Crystal	Symmetry	Case	Theory	Result	observed
N1 Sc1 Ti2	Cmmm	-	PET-MAD-S 1.6 (machine-learned potential)	average volume per atom 15 Å^3/atom	-
Ba4Hf3ZrO12	P4/mmm	-	PBEsol	static relative permittivity 57	-
Cd3 S4 Zn1	P3m1	-	PET-OMat-S (machine-learned potential)	average volume per atom 25 Å^3/atom	-
C2 N4 Ta3 Ti3	P3m1	-	r²SCAN	theoretical density 10.32 g/cm^3; nearest-neighbor distance averaged over all atoms 2.151 Å; lattice constant a 3.068 Å; c lattice constant 15.13 Å; average Ta-site bond length (6 nearest neighbors) 2.201 Å	-
Al1 Ga2 N3	P3m1	-	HSE06	theoretical Eg (direct) 3.636 eV	Al1 Ga2 N3 (alloy, P63mc): band gap 4.09 eV (film, photoluminescence peak)
La4In2O	I4/mmm	-	PBEsol	theoretical density 6.614 g/cm^3; nearest-neighbor distance averaged over all atoms 2.789 Å; lattice constant a 4.890 Å; c lattice constant 16.83 Å; average In-site bond length (9 nearest neighbors) 3.412 Å	-
S1 Sb2 Se1 Te1	P2₁/m	+2% biaxial strain in the (010) plane	r2SCAN+D3(BJ)	minimum optical phonon frequency ω_min at the Γ point (imaginary modes negative) 31.10 cm^-1	-
Bi1 S1 Sb3 Se1 Te4	Cm	-	r2SCAN+D3(BJ)	mean bond length at the Sb site for 6-fold coordination 2.997 Å; mean bond length at the Bi site for 6-fold coordination 3.134 Å	-